How well do first-principles methods describe C20H12FeN8Pd (P-1)?

### Volume
| source | value | notes |
|---|---|---|
| r²SCAN+rVV10 | 10.75 Å³/atom | calculated |
| lab | 11.15 Å³/atom | 200 K, diffraction |